{"formula": "α-Sn", "sg": "Fd-3m", "case": "-1.2% biaxial strain in the (111) plane", "xc": "WC+SOC", "DOS within ~0.2 eV of E_F [states/eV per atom]": 0.077}
{"formula": "hexagonal close-packed rhenium", "case": "+2.4% biaxial strain parallel to (0001), zero out-of-plane strain", "xc": "revPBE", "remark": "doubtful", "mean Fermi velocity ⟨v_F⟩ [10⁵ m/s]": 4.529}
{"formula": "3C-SiC", "sg": "F-43m", "case": "+3.6% shear strain between [001] and [110]", "xc": "DFT (PBEsol)", "remark": "doubtful", "conduction-band effective mass [m₀]": 0.29, "experiment": "unstrained SiC (3C, F-43m): electron mass = 0.32 m_e (conductivity)"}
{"formula": "inverse perovskite Ti3InC", "xc": "PET-OMAD-S (machine-learned potential)", "longitudinal sound velocity v_l (polycrystalline) [km/s]": 6.447, "aggregate shear-wave velocity V_S [km/s]": 3.610, "Debye temperature from elastic constants [K]": 487.1}
{"formula": "ScMg", "sg": "Pm-3m", "case": "on the lattice of ScAg", "xc": "r2SCAN meta-GGA", "elastic modulus C44 [GPa]": 78.63, "Drude ħω_p (rms average over x, y and z) [eV]": 4.701, "directionally averaged resistivity–mean free path product [10⁻¹⁶ Ω m²]": 9.425, "Poisson's ratio (Hill)": 0.283}
{"formula": "WGeC2", "sg": "R3m", "xc": "DFT (PBEsol)", "DOS within ~0.2 eV of E_F [states/eV per atom]": 0.338, "mean Fermi velocity ⟨v_F⟩ [10⁵ m/s]": 4.183, "VRH shear modulus G [GPa]": 91.40, "E_VRH [GPa]": 238.5, "elastic modulus C11 [GPa]": 366.9, "elastic modulus C12 [GPa]": 123.9}
{"formula": "wurtzite zinc(II) sulfide", "xc": "DFT (PBEsol)", "volume [Å^3/atom]": 19.2, "experiment": "volume = 19.81 Å³/atom (diffraction)"}
{"formula": "rock-salt HfC", "sg": "Fm-3m", "xc": "PBE+SOC", "DOS within ~0.2 eV of E_F [states/eV per atom]": 0.134}
{"formula": "hafnium titanium carbide (HfTiC)", "sg": "R3m", "xc": "DFT (PBEsol)", "lowest optical-branch frequency at the BZ center (negative for an imaginary mode) [cm⁻¹]": 212.7, "ab-plane electron-phonon resistivity at 300 K [μΩ-cm]": 21.86, "phonon resistivity ρ_ph parallel to c at T = 300 K [μΩ-cm]": 39.38, "electron-phonon mass enhancement parameter λ": 0.349, "electron MFP at 300 K [nm]": 5.737}
{"formula": "ZB gallium monoarsenide", "case": "biaxial ε_∥ = +1.2%, (001) plane", "xc": "r2SCAN meta-GGA", "volume [Å^3/atom]": 23.2, "experiment": "unstrained GaAs (F-43m): volume = 22.59 Å³/atom (diffraction)"}
{"formula": "In2AlP2As", "sg": "P3m1", "xc": "GFN1-xTB (tight binding)", "lowest optical-branch frequency at the BZ center (negative for an imaginary mode) [cm⁻¹]": 25.63}
{"formula": "MoSi2-type Hf2Cu", "sg": "I4/mmm", "xc": "DFT (PBEsol)", "DOS within ~0.2 eV of E_F [states/eV per atom]": 0.498, "mean Fermi velocity ⟨v_F⟩ [10⁵ m/s]": 4.200, "VRH shear modulus G [GPa]": 60.76, "E_VRH [GPa]": 157.9, "elastic modulus C11 [GPa]": 218.8, "elastic modulus C12 [GPa]": 76.85}
{"formula": "galena (lead sulphide)", "sg": "Fm-3m", "xc": "r2SCAN meta-GGA", "ΔH_f [eV/atom]": -0.68, "experiment": "formation enthalpy = -100.4 kJ/mol (298 K)"}
{"formula": "Na2In intermetallic", "sg": "I4/mcm", "xc": "optB88-vdW", "remark": "doubtful", "DOS within ~0.2 eV of E_F [states/eV per atom]": 0.395}
{"formula": "nickel titanium sulfide (Ni3Ti2S2)", "sg": "R-3m", "xc": "r2SCAN meta-GGA", "remark": "without LO-TO splitting", "top zone-centre optical mode [cm⁻¹]": 395}
{"formula": "cubic barium difluoride", "sg": "Fm-3m", "case": "uniaxial strain ε = +1.5% along [110]", "xc": "PET-OMAD-S (machine-learned potential)", "average κ_L at 300 K [W m-1 K-1]": 4.831, "Tr(κ_L)/3 at 300 K with zero isotopic mass variance [W m-1 K-1]": 4.839, "experiment": "unstrained BaF2 (fluorite, Fm-3m): thermal conductivity = 12 W/(m K) (300 K)"}
{"formula": "Ti2CS", "sg": "P63/mmc", "xc": "LDA (VWN)", "calculated E_g [eV]": 0.00, "experiment": "band gap = 0 eV (MAX phase, a metal, no gap)"}
{"formula": "B2 YAg", "case": "constrained to the YIn lattice", "xc": "r²SCAN+rVV10", "DOS within ~0.2 eV of E_F [states/eV per atom]": 0.648, "mean Fermi velocity ⟨v_F⟩ [10⁵ m/s]": 5.675}
{"formula": "CdPbS2", "sg": "P-4m2", "xc": "DFT (PBEsol)", "conduction-band effective mass [m₀]": 0.35}
{"formula": "L12 TiRh3", "xc": "DFT (PBEsol)", "volume [Å^3/atom]": 13.7, "experiment": "volume = 13.96 Å³/atom (diffraction)"}
{"formula": "cubic rubidium trifluorozincate", "xc": "PET-OMAD-S (machine-learned potential)", "volume [Å^3/atom]": 13.9, "experiment": "RbZnF3 (P63/mmc): volume = 14.50 Å³/atom (diffraction)"}
{"formula": "antifluorite Na2Se", "sg": "Fm-3m", "case": "+2% biaxial strain in the (110) plane", "xc": "PET-OMat-S (machine-learned potential)", "volume [Å^3/atom]": 27.5, "experiment": "unstrained Na2Se (Fm-3m): volume = 26.31 Å³/atom (diffraction)"}
{"formula": "MoNbAlC", "sg": "P-6m2", "xc": "DFT-LDA", "DOS within ~0.2 eV of E_F [states/eV per atom]": 0.413}
{"formula": "hafnium niobium carbide (HfNbC2)", "sg": "P4/mmm", "xc": "DFT (PBEsol)", "ΔH_f [eV/atom]": -0.82}
{"formula": "magnesium metasilicate", "sg": "R-3c", "xc": "PBE+D3(BJ)", "conduction-band effective mass [m₀]": 0.37}
{"formula": "LiZnP", "sg": "F-43m", "case": "at 4 GPa", "xc": "DFT (PBEsol)", "calculated minimum direct band gap [eV]": 1.931}
{"formula": "zinc-blende ZnSe", "case": "biaxial ε_∥ = +1.5%, (001) plane", "xc": "PW91", "conduction-band effective mass [m₀]": 0.09, "experiment": "unstrained ZnSe (cubic, F-43m): electron mass = 0.16 m_e"}
{"formula": "yttrium indium copper oxide (YIn2Cu3O6)", "sg": "C2/m", "xc": "DFT (PBEsol)", "VRH shear modulus G [GPa]": 33.29, "E_VRH [GPa]": 91.98, "ω_max(Γ) of the simulation cell [cm⁻¹]": 658.1, "energy of mixing ΔE_mix (reference states: YCuO2 and InCuO2, both in space group R-3m) [meV atom⁻¹]": 22.56, "Poisson's ratio (Hill)": 0.382, "longitudinal sound velocity v_l (polycrystalline) [km/s]": 5.426}
{"formula": "K3AuO", "sg": "Pm-3m", "xc": "WC", "conduction-band effective mass [m₀]": 0.35}
{"formula": "MgZnSe2", "sg": "Cm", "xc": "DFT (PBEsol)", "hole eff. mass (directional harmonic avg.) [m₀]": 0.365, "VRH shear modulus G [GPa]": 19.26, "E_VRH [GPa]": 51.78, "ω_max(Γ) of the simulation cell [cm⁻¹]": 306.8, "energy of mixing ΔE_mix (reference states: ZnSe and MgSe, both in space group P63mc) [meV atom⁻¹]": 15.99, "Poisson's ratio (Hill)": 0.344}
{"formula": "Ni3CuIn2 intermetallic", "sg": "P-6m2", "xc": "MACE-MPA-0 (machine-learned potential)", "elastic modulus C44 [GPa]": 33.90, "Poisson's ratio (Hill)": 0.305, "longitudinal sound velocity v_l (polycrystalline) [km/s]": 4.375, "aggregate shear-wave velocity V_S [km/s]": 2.319, "Debye temperature from elastic constants [K]": 304.4}
{"formula": "tantalum scandium sulfide (TaScS2)", "sg": "P-6m2", "xc": "DFT (PBEsol)", "volume [Å^3/atom]": 19.3}